Calculated properties

monoclinic Sr3NiAu (C2/m, no. 12)
functional: r2SCAN meta-GGA
unit-cell edge length a: 18.19 angstrom
b-axis lattice constant: 4.139 angstrom
lattice parameter c: 9.410 angstrom
density: 4.942 g cm⁻³
nearest-neighbor distance averaged over all atoms: 2.888 angstrom
interaxial angle β in the conventional cell: 100.3 °

Ba2MgAu6Al (R-3m), Eu substituting for Ba, 1 in 6
functional: DFT (PBEsol)
unit-cell edge length a: 6.851 angstrom
lattice parameter c: 17.92 angstrom
mean dopant-site bond length (CN = 16): 3.693 angstrom
per-atom volume change ΔV/V0: -0.790 %

trigonal Sr3Cu2Fe2As4 (P-3m1, no. 164)
functional: DFT (PBEsol)
unit-cell edge length a: 4.081 angstrom
lattice parameter c: 15.72 angstrom

tetragonal La2Pd2O5 (P4_2/m, no. 84)
functional: HSE06 hybrid DFT
unit-cell edge length a: 6.696 angstrom
lattice parameter c: 5.604 angstrom
expt.: a = 6.686, c = 5.616 Å (powder)

CdHgSe2 (I-42d)
functional: r2SCAN meta-GGA
unit-cell edge length a: 6.154 angstrom
lattice parameter c: 12.33 angstrom

tetragonal NiCr2Te4 (I4_1/amd, no. 141), Mg_Cr, 1 out of 8
functional: DFT (PBEsol)
unit-cell edge length a: 7.737 angstrom
lattice parameter c: 10.90 angstrom
mean dopant-site bond length (CN = 6): 2.856 angstrom
per-atom volume change ΔV/V0: 1.671 %

MnFePt2Ni4 (Pmm2), Pb substituting for Pt (next to 4 Mn, 6 Ni and 2 Pt), 1 in 8
functional: r2SCAN meta-GGA
unit-cell edge length a: 3.702 angstrom
b-axis lattice constant: 3.743 angstrom
lattice parameter c: 7.297 angstrom
mean dopant-site bond length (CN = 12): 2.745 angstrom
per-atom volume change ΔV/V0: 2.023 %

monoclinic CoAg2CuSn4 (P2/m, no. 10)
functional: r2SCAN meta-GGA
unit-cell edge length a: 5.399 angstrom
b-axis lattice constant: 4.153 angstrom
lattice parameter c: 7.201 angstrom

tetragonal CaMgP (I4/mmm, no. 139), Pb_Mg, 1 out of 10
functional: r2SCAN meta-GGA
unit-cell edge length a: 4.162 angstrom
lattice parameter c: 14.99 angstrom
mean dopant-site bond length (CN = 8): 3.001 angstrom
per-atom volume change ΔV/V0: 1.952 %

monoclinic Ta2V2C3 (C2/m, no. 12)
functional: r2SCAN meta-GGA
unit-cell edge length a: 10.32 angstrom
b-axis lattice constant: 3.063 angstrom
lattice parameter c: 5.200 angstrom
density: 10.51 g cm⁻³
nearest-neighbor distance averaged over all atoms: 2.061 angstrom
interaxial angle β in the conventional cell: 106.1 °

Ga2AlN3 (P-4m2)
functional: r2SCAN meta-GGA
unit-cell edge length a: 3.153 angstrom
lattice parameter c: 13.34 angstrom

tetragonal strontium metatantalate (P4/mmm, no. 123), Nb_Ta, 1 out of 8
functional: r2SCAN meta-GGA
unit-cell edge length a: 3.932 angstrom
lattice parameter c: 7.974 angstrom
mean dopant-site bond length (CN = 6): 1.989 angstrom
per-atom volume change ΔV/V0: 0.059 %

tetragonal MnGaGe (P4/nmm, no. 129)
functional: r2SCAN meta-GGA
unit-cell edge length a: 4.036 angstrom
lattice parameter c: 5.896 angstrom
expt.: a = 3.966, c = 5.885 Å

Na2SO3 (P-3), N substituting for O, 1 in 18
functional: HSE06 hybrid DFT
unit-cell edge length a: 5.475 angstrom
lattice parameter c: 6.189 angstrom
average distance from the dopant atom to the nearest neighboring atom: 1.494 angstrom
per-atom volume change ΔV/V0: 1.126 %

rhombohedral ordered Sc0.5In0.25Ga0.25N (R3m, no. 160)
functional: r2SCAN meta-GGA
unit-cell edge length a: 3.174 angstrom
lattice parameter c: 30.79 angstrom

CrB-type tantalum monoboride, Ti_Ta, 1 out of 14
functional: r2SCAN meta-GGA
unit-cell edge length a: 3.272 angstrom
b-axis lattice constant: 8.677 angstrom
lattice parameter c: 3.149 angstrom
mean dopant-site bond length (CN = 7): 2.407 angstrom
per-atom volume change ΔV/V0: -0.486 %

monoclinic MgCuMn3O8 (C2/m, no. 12)
functional: DFT (PBEsol)
remark: doubtful
unit-cell edge length a: 9.605 angstrom
b-axis lattice constant: 5.669 angstrom
lattice parameter c: 5.629 angstrom

tetragonal Ti4WMn5 (P4/mmm, no. 123)
functional: DFT (PBEsol)
unit-cell edge length a: 2.945 angstrom
lattice parameter c: 14.76 angstrom
density: 8.434 g cm⁻³
nearest-neighbor distance averaged over all atoms: 2.541 angstrom
min. internuclear distance: 2.534 angstrom

monoclinic ordered Ga0.25In0.75Sb0.75As0.25 (Pm, no. 6)
functional: r2SCAN meta-GGA
unit-cell edge length a: 7.787 angstrom
b-axis lattice constant: 4.485 angstrom
lattice parameter c: 7.764 angstrom
density: 5.552 g cm⁻³
nearest-neighbor distance averaged over all atoms: 2.675 angstrom
average distance from Sb to its 4 nearest neighbors: 2.779 angstrom

hexagonal zinc telluride (P6_422, no. 181), Pt_Zn, 1 out of 12
functional: r2SCAN meta-GGA
unit-cell edge length a: 4.275 angstrom
lattice parameter c: 9.695 angstrom
mean dopant-site bond length (CN = 4): 2.659 angstrom
per-atom volume change ΔV/V0: -0.964 %

tetragonal ZrCr2Al4 (I4/mmm, no. 139)
functional: r2SCAN meta-GGA
unit-cell edge length a: 6.457 angstrom
lattice parameter c: 4.996 angstrom
density: 4.833 g cm⁻³
nearest-neighbor distance averaged over all atoms: 2.562 angstrom
min. internuclear distance: 2.498 angstrom

ferroelectric lithium metaniobate (R3c, no. 161), Se_Nb, 1 out of 8
functional: HSE06 hybrid DFT
unit-cell edge length a: 5.126 angstrom
lattice parameter c: 13.90 angstrom
mean dopant-site bond length (CN = 6): 2.015 angstrom
per-atom volume change ΔV/V0: 0.166 %

monoclinic pentamagnesium digallide (C2/c, no. 15), Al_Ga, 1 out of 8
functional: DFT (PBEsol)
unit-cell edge length a: 9.174 angstrom
b-axis lattice constant: 13.61 angstrom
lattice parameter c: 5.972 angstrom
mean dopant-site bond length (CN = 10): 2.939 angstrom
per-atom volume change ΔV/V0: 0.655 %

Cu2O (Pn-3m), Cr substituting for Cu, 1 in 16
functional: r2SCAN meta-GGA
unit-cell edge length a: 4.277 angstrom
mean dopant-site bond length (CN = 2): 1.968 angstrom
per-atom volume change ΔV/V0: 1.381 %